Crystal & Space group & Case & experimental value & Theory & Remark & Result \\
\hline
KH & Fm-3m & - & a = 5.71 Å (powder, 300 K) & PBE & - & lattice parameter a 5.694 Å \\
Ba$_{2}$GdNbO$_{6}$ double perovskite & I4/m, No. 87 & - & - & PBE+D3 & - & total magnetic moment per atom 0.70 μB per atom \\
rhombohedral Ca$_{2}$N & R-3m, No. 166 & - & - & vdW-DF-cx & - & aggregate shear modulus 16.7 GPa; tensile modulus (isotropic) 43.4 GPa; ν (polycrystalline) 0.302; elastic tensor component C$_{11}$ 105 GPa; elastic tensor component C$_{12}$ 28.8 GPa; elastic tensor component C$_{13}$ 6.2 GPa \\
AuBe5-type Ni$_{5}$Zr & F-43m, No. 216 & - & formation enthalpy = -210 kJ/mol & OFR2 & - & ΔE$_{f}$ -0.33 eV/atom \\
rocksalt AgCl & - & - & a = 5.549 Å (chlorargyrite, rock salt, 299 K, X-ray diffraction) & r2SCAN+D4 & - & lattice parameter a 5.515 Å \\
Ba2YGaTe5 & Cmc21 & - & - & r2SCANh & - & ΔE$_{f}$ -1.61 eV/atom \\
delta-CsI$_{3}$Pb & Pnma, No. 62 & - & volume = 44.39 Å³/atom (293 K, diffraction) & r²SCAN & - & volume 46.7 A^3/atom \\
orthorhombic NaO$_{5}$V$_{2}$ & Pmmn, No. 59 & - & volume = 12.12 Å³/atom (diffraction) & PBE+U & - & volume 13.1 A^3/atom \\
monoclinic Mo$_{4}$O$_{15}$Y$_{2}$ & P2$_{1}$/c, No. 14 & - & - & HSE06 & - & calculated minimum direct band gap 5.03 eV \\
cubic Dy$_{2}$O$_{3}$ & Ia-3, No. 206 & on the r2SCAN structure & band gap = 5.0 eV & DD-RSH-CAM & 4f levels left out & calculated minimum direct band gap 6.92 eV \\
Fe2BP3O12 & P63/m & - & volume = 11.52 Å³/atom (293 K, diffraction) & vdW-DF3-opt2 & - & volume 11.5 A^3/atom \\
CHf$_{2}$Sn MAX phase & - & - & Young's modulus = 237 GPa (211 MAX phase) & optB86b-vdW & - & aggregate shear modulus 90.3 GPa; tensile modulus (isotropic) 225 GPa; ν (polycrystalline) 0.246; elastic tensor component C$_{11}$ 252 GPa; elastic tensor component C$_{12}$ 68.9 GPa; elastic tensor component C$_{13}$ 108 GPa \\
hexagonal close-packed Y & - & - & shear modulus = 26.73 GPa, Young's modulus = 64.8 GPa (hcp), Poisson's ratio = 0.27 (α), C11 = 77.9 GPa (hcp, single crystal, 300 K), C12 = 28.5 GPa (hexagonal, single crystal, 298 K, adiabatic), C13 = 21 GPa (hcp, single crystal, 300 K) & rVV10 & - & aggregate shear modulus 27.4 GPa; tensile modulus (isotropic) 67.8 GPa; ν (polycrystalline) 0.237; elastic tensor component C$_{11}$ 81.3 GPa; elastic tensor component C$_{12}$ 24.1 GPa; elastic tensor component C$_{13}$ 23.3 GPa \\
orthorhombic Ni$_{2}$Si & - & - & volume = 10.92 Å³/atom (diffraction) & r2SCAN+D3 & - & volume 10.5 A^3/atom \\
orthoferrite YbFeO3 & Pnma & - & optical gap = 2.1 eV (orthorhombic) & BLYP & - & calculated E$_{gap}$ 0.00 eV \\
K2Au2SnS4 & P-1 & on the r2SCAN+rVV10 structure & band gap = 2.75 eV (triclinic) & PBEsol with ACBN0's U's & - & calculated E$_{gap}$ 2.13 eV \\